{"compound": "In2 Rh1", "space_group": "I4/mcm, tetragonal", "method": "OFR2", "density of states within about 0.4 eV of the Fermi level [states/eV per atom]": 0.504}
{"compound": "Mn1 Zn1", "space_group": "P4/mmm, tetragonal", "method": "DFT-PBEsol", "volume [Å³ per atom]": 12.7, "expt.": "Mn1 Zn1 (Pm-3m): volume 14.47 Å³/atom (diffraction)"}
{"compound": "beta-tin selenide", "system": "-3% (001) biaxial strain", "method": "M06-SX", "theoretical smallest direct gap [eV]": 0.882, "expt.": "unstrained SnSe (orthorhombic layered Pmcn, Pnma): smallest direct gap 1.05 eV (300 K, polarised white-light reflection/transmission)"}
{"compound": "Co9 Ga2 Zn1", "space_group": "P4/mmm, tetragonal", "method": "PET-OMat-S (machine-learned potential)", "shear modulus (Hill average) [GPa]": 50.79, "Young's modulus (Hill average) [GPa]": 138.8, "elastic constant C11 [GPa]": 206.2, "elastic constant C12 [GPa]": 157.1, "elastic constant C13 [GPa]": 156.5, "elastic constant C33 [GPa]": 206.9}
{"compound": "LaCoZn", "space_group": "P-62m", "method": "DFT-PBEsol", "density of states within about 0.2 eV of the Fermi level [states/eV per atom]": 0.680}
{"compound": "MgCd6ZnS8", "space_group": "P-42m", "system": "at 2 GPa", "method": "DFT-HSE06", "lattice constant a [Å]": 5.739, "lattice constant c [Å]": 11.49, "density [g/cm³]": 4.480, "mean distance to the nearest neighbour [Å]": 2.437, "shortest distance from S to its first shell of neighbours [Å]": 2.346, "longest distance from S to its first shell of neighbours [Å]": 2.524}
{"compound": "Cl1 Co1 H1 O1", "space_group": "P6_3mc, hexagonal", "system": "up-down-up-down spin configuration", "method": "DFT-PBEsol", "net moment [μB per atom]": 0.00}
{"compound": "CrB-type scandium monosilicide", "method": "HSEsol", "density of states within about 0.2 eV of the Fermi level [states/eV per atom]": 0.386, "mean Fermi velocity [10⁵ m/s]": 6.043}
{"compound": "Ga1 Mn1 N1 O1", "space_group": "Pca2_1, orthorhombic", "method": "DFT-r2SCAN", "remark": "not the ground state", "net moment [μB per atom]": 1.25}
{"compound": "CdGeO3 (cadmium metagermanate)", "space_group": "R-3c, rhombohedral", "system": "at 10 GPa", "method": "DFT-PBEsol", "lattice constant a [Å]": 5.210, "lattice constant c [Å]": 12.69, "density [g/cm³]": 7.785, "mean distance to the nearest neighbour [Å]": 1.945, "shortest distance from Ge to its first shell of neighbours [Å]": 1.891, "longest distance from Ge to its first shell of neighbours [Å]": 1.891, "expt.": "CdGeO3 (diopside type, C2/c) at ambient pressure: density 5.7 g/cm³ (direct density measurement)"}
{"compound": "Co1 Cu1 Ru1 Ti1", "space_group": "Pmmm, orthorhombic", "method": "PBEsol+DMFT", "largest lasting moment of a d shell in the paramagnet [μB]": 0.674, "largest instantaneous moment of a d shell [μB]": 1.595, "mass enhancement of the quasiparticles": 1.776}
{"compound": "As2 Hf1 Pb2 Zr3", "space_group": "P-6m2, hexagonal", "method": "DFT-PBEsol", "energy of formation [eV per atom]": -0.68}
{"compound": "VZrCN", "space_group": "R3m", "system": "-0.5% uniaxial strain along [0001]", "method": "SevenNet-l3i5 (machine-learned potential)", "energy relative to the unstrained cell [meV/atom]": 0.298, "uniaxial stress, positive in tension [GPa]": -1.805}
{"compound": "Nb7 Sn1", "space_group": "I4/mmm, tetragonal", "method": "DFT (LDA)", "density of states within about 0.2 eV of the Fermi level [states/eV per atom]": 1.213}
{"compound": "W3VS6Se2", "space_group": "P3m1", "system": "at 1 GPa", "method": "r2SCAN+D3(BJ)", "volume [Å³ per atom]": 18.1}
{"compound": "Pd1 Pt1 Ru1 Si3", "space_group": "P4mm, tetragonal", "method": "MACE-MPA-0 (machine-learned potential)", "remark": "doubtful: it relaxed to a cell whose proportions differ from the given one's by over 8%", "lowest optical phonon at the zone centre (negative if imaginary) [cm⁻¹]": -91.41}
{"compound": "Ta5C3P2", "space_group": "R-3m", "system": "+3% uniaxial strain along [0001], other dimensions held", "method": "DFT-r2SCAN", "theoretical band gap [eV]": 0.00}
{"compound": "Hf7Mo", "space_group": "P4/mmm", "method": "SevenNet-0 (machine-learned potential)", "volume [Å³ per atom]": 21.5}
{"compound": "Ga1 S4 V2", "space_group": "I4_1/amd, tetragonal", "method": "DFT-PBEsol", "volume [Å³ per atom]": 17.5}
{"compound": "C2H10N2OTe3W", "space_group": "P2_1/c, monoclinic", "method": "GW (G0W0 from r2SCAN)", "theoretical smallest direct gap [eV]": 2.726}
{"compound": "P3 Sb1", "space_group": "R3, rhombohedral", "method": "OFR2", "onset of strong absorption (10 per μm) [eV]": 1.052, "reflectance at 589 nm [%]": 55.56, "refractive index at 589 nm": 3.757, "extinction coefficient at 589 nm": 3.345, "refractive index at 193 nm": 1.207, "extinction coefficient at 193 nm": 2.467}
{"compound": "Ba2 O6 Pb1 Ti1", "space_group": "P4/mmm, tetragonal", "method": "WC", "density of states within about 0.2 eV of the Fermi level [states/eV per atom]": 0.178}
{"compound": "Cr3Zn3O8", "space_group": "R-3m", "system": "spins up-up-down", "method": "DFT-r2SCAN", "largest spin moment on one atom [μB]": 2.238, "energy relative to the parallel start [meV per Cr atom]": 39.83}
{"compound": "B2 Mg1 Se4", "space_group": "I4/m, tetragonal", "method": "SevenNet-l3i5 (machine-learned potential)", "volume [Å³ per atom]": 21.5}